Simulation summary

Formula; Space group; System; Method; Remark; Result; experiment
Y7InN7; P4/mmm; -; PBEsol; -; total magnetic moment per atom 0.00 μB/atom; -
MgHgTe2; I-42d; -; r2SCAN+rVV10; -; bulk modulus B_0 40 GPa; -
orthorhombic Al2BiSb; #26; -; r2SCAN; -; volume 30.8 A^3/atom; -
monoclinic Ca9(O2)(OH)16; #12; -; r2SCAN; -; formation enthalpy -2.00 eV/atom; -
trigonal Ga2Al7As9; #157; -; HSE06; -; calculated band gap 2.06 eV; -
cubic Tm3YBi4; #221; -; r2SCAN; -; formation enthalpy -1.05 eV/atom; -
C40 TaSi2; P6422; (22-43) surface; r2SCAN; -; γ_surf 2.23 J m-2; -
trigonal SiSe2; #164; -; r2SCAN+rVV10; -; calculated band gap 0.71 eV; SiSe2 (phase not stated): band gap 2.4 eV
monoclinic BS; #12; -; rev-vdW-DF2; -; formation enthalpy -0.46 eV/atom; -
triclinic PdPt3Sn4S4; #2; -; r2SCAN+rVV10; -; bulk modulus B_0 125 GPa; -
rhombohedral (SF6)(F2); #148; (10-11) slab; r2SCAN+rVV10; perhaps lowered by a distortion; γ_surf 0.07 J m-2; -
trigonal In2Se3; #157; spin polarisation off; r2SCAN+rVV10; -; calculated E_g^dir 0.52 eV; In2Se3 (phase not stated): smallest direct gap 1.42 eV (direct)
α-Sn; #227; -; r2SCAN+rVV10; -; volume 34.9 A^3/atom; volume 34.19 Å³/atom (diffraction)
monoclinic CaTcSiO5; #15; -; r2SCAN; -; "G 59 GPa; elastic modulus 153 GPa"; -
monoclinic CrRuB8; #14; -; r2SCAN; -; "volumetric mass density 5.10 g/cm³; energy above the convex hull of competing phases 71 meV/atom; E_coh 6.09 eV/atom; DOS at E_F 0.12 per eV per atom"; -
ZnMo2O4; C2/m; -; r2SCAN+U; -; bulk modulus B_0 105 GPa; -
Cd5Te4Se; P3m1; (10-10) surface; r2SCAN+rVV10; -; γ_surf 0.33 J m-2; -
Li2Ga2TiGeO8; P212121; interstitial H; derived from the study of a defect (r2SCAN, against HSE06's band edges), and from the study of self-trapping (r2SCAN, with the carrier's self-interaction removed); -; energy to replace an electron hole with H⁺ -1.37 eV; -
tetragonal LiTaTeO6; #102; (210) slab; r2SCAN; -; γ_surf 1.38 J m-2; -
rhombohedral La3BiO6; #148; -; r2SCAN+rVV10; -; bulk modulus B_0 123 GPa; -
TaWN; P4/nmm; -; r2SCAN; -; "G 192 GPa; elastic modulus 485 GPa"; -
orthorhombic LaCoGe2; #63; (130) slab; r2SCAN; -; γ_surf 1.24 J m-2; -
trigonal NaLa2Sc3; #164; -; r2SCAN; -; formation enthalpy 0.12 eV/atom; -
K2MgSn; P21/m; temperature: 300; r2SCAN; -; c-axis lattice thermal conductivity at room temperature from the Boltzmann transport equation with r2SCAN 0.66 W/mK; -